First-principles data

compound, space group, system, method, remark, result, measured
WAl4, "I4/m, no. 87", +1.2% biaxial strain parallel to (100), GGA-PBE, -, lattice parameter c 3.629 angstrom, -
HfTeF2, "P4/mmm, no. 123", +2% biaxial strain parallel to (001), GGA-PBEsol, -, lattice parameter c 5.463 angstrom; crystal density 5.969 g/cm³; average nearest-neighbor distance ⟨d_NN⟩ 2.253 angstrom; ε_zz (z normal to the (001) plane) -0.176 %, -
Tl, P63/mmc, -, GGA-PBE, "doubtful: the k-mesh, or the interpolation on it, may be too coarse", lattice parameter c 5.558 angstrom; crystal density 10.78 g/cm³; average nearest-neighbor distance ⟨d_NN⟩ 3.476 angstrom; shortest center-to-vertex distance in the Tl coordination polyhedron 3.476 angstrom, "a = 3.457, c = 5.525 Å (hcp, 291 K, 99.995% pure), density 11.85 g/cm³ (hex)"
LaY2, "P-6m2, no. 187", uniaxial strain ∥ [11-20]: -1.2%, GGA-PBEsol, -, lattice parameter c 17.28 angstrom; crystal density 5.449 g/cm³; average nearest-neighbor distance ⟨d_NN⟩ 3.516 angstrom; shortest center-to-vertex distance in the Y coordination polyhedron 3.466 angstrom; maximum first-shell Y–neighbour separation r_max 3.605 angstrom; mean transverse strain ε_trans 0.298 %, -
CaAgGaSb2, "P3m1, no. 156", -0.5% biaxial strain parallel to (10-10), GGA-PBEsol, -, lattice parameter c 7.324 angstrom; crystal density 5.886 g/cm³; average nearest-neighbor distance ⟨d_NN⟩ 2.796 angstrom; shortest center-to-vertex distance in the Ga coordination polyhedron 2.679 angstrom; maximum first-shell Ga–neighbour separation r_max 2.812 angstrom; ε_zz (z normal to the (10-10) plane) 0.603 %, -
FeMn2CSn, "P4/mmm, no. 123", uniaxial strain ∥ [100]: +1.5%, GGA-PBE, -, lattice parameter c 3.886 angstrom; crystal density 8.328 g/cm³; average nearest-neighbor distance ⟨d_NN⟩ 2.103 angstrom; shortest center-to-vertex distance in the Sn coordination polyhedron 2.741 angstrom; maximum first-shell Sn–neighbour separation r_max 2.765 angstrom; mean transverse strain ε_trans -0.246 %, -
BAs (boron arsenide), "P6_3/mmc, no. 194", uniaxial strain ∥ [11-20]: +3%, rev-vdW-DF2, doubtful, lattice parameter c 7.421 angstrom, -
Ni4GeSi3, R3, -1.2% uniaxial strain along [1-100], LDA, -, lattice parameter c 7.868 angstrom; crystal density 7.221 g/cm³; average nearest-neighbor distance ⟨d_NN⟩ 2.340 angstrom; shortest center-to-vertex distance in the Si coordination polyhedron 2.316 angstrom; maximum first-shell Si–neighbour separation r_max 2.825 angstrom; mean transverse strain ε_trans 0.439 %, -
TiMoC, "P3m1, no. 156", -2.4% biaxial strain parallel to (10-10), GGA-PBE, -, lattice parameter c 4.705 angstrom; crystal density 7.026 g/cm³; average nearest-neighbor distance ⟨d_NN⟩ 2.092 angstrom; shortest center-to-vertex distance in the C coordination polyhedron 2.087 angstrom; maximum first-shell C–neighbour separation r_max 2.135 angstrom; ε_zz (z normal to the (10-10) plane) 1.994 %, -
Au2BiScO4, "P-3m1, no. 164", +0.75% biaxial strain parallel to (0001), r²SCAN, doubtful, lattice parameter c 12.39 angstrom, -
SnPbGe2, "P-4m2, no. 115", uniaxial strain ∥ [100]: +1.5%, GGA-PBE, -, lattice parameter c 6.289 angstrom; crystal density 6.127 g/cm³; average nearest-neighbor distance ⟨d_NN⟩ 2.731 angstrom; shortest center-to-vertex distance in the Sn coordination polyhedron 2.713 angstrom; maximum first-shell Sn–neighbour separation r_max 2.725 angstrom; mean transverse strain ε_trans -0.382 %, -
RhPtCu6, "P-6m2, no. 187", +1% biaxial strain parallel to (10-10), GGA-PBE, -, lattice parameter c 4.316 angstrom; crystal density 10.86 g/cm³; average nearest-neighbor distance ⟨d_NN⟩ 2.606 angstrom; shortest center-to-vertex distance in the Cu coordination polyhedron 2.586 angstrom; maximum first-shell Cu–neighbour separation r_max 2.743 angstrom; ε_zz (z normal to the (10-10) plane) -1.268 %, -
In3Sb, "Pmm2, no. 25", -, GGA-PBE, doubtful, lattice parameter c 6.111 angstrom, -
wurtzite indium antimonide, -, uniaxial strain ∥ [1-100]: +1.6%, GGA-PBE, -, lattice parameter c 7.651 angstrom; crystal density 5.404 g/cm³; average nearest-neighbor distance ⟨d_NN⟩ 2.864 angstrom; shortest center-to-vertex distance in the Sb coordination polyhedron 2.864 angstrom; maximum first-shell Sb–neighbour separation r_max 2.877 angstrom; mean transverse strain ε_trans -0.416 %, "InSb (P63mc): a = 4.571, c = 7.522 Å (nanostructure, X-ray diffraction); unstrained InSb (zincblende, F-43m): density 5780 kg/m³ (298 K)"
CdHg4Te5, "I-4m2, no. 119", -1.5% biaxial strain parallel to (100), GGA-PBE, -, lattice parameter c 32.55 angstrom; crystal density 7.133 g/cm³; average nearest-neighbor distance ⟨d_NN⟩ 2.859 angstrom; shortest center-to-vertex distance in the Cd coordination polyhedron 2.849 angstrom; maximum first-shell Cd–neighbour separation r_max 2.862 angstrom; ε_zz (z normal to the (100) plane) 1.317 %, -
NaInO2 (sodium indate), "R-3m, no. 166", uniaxial strain ∥ [11-20]: -1%, GGA-PBEsol, -, lattice parameter c 16.43 angstrom; crystal density 5.687 g/cm³; average nearest-neighbor distance ⟨d_NN⟩ 2.259 angstrom; shortest center-to-vertex distance in the In coordination polyhedron 2.203 angstrom; maximum first-shell In–neighbour separation r_max 2.216 angstrom; mean transverse strain ε_trans 0.258 %, "unstrained NaInO2 (α-NaFeO2 type, R-3m): c = 16.39 Å (single crystal, X-ray diffraction)"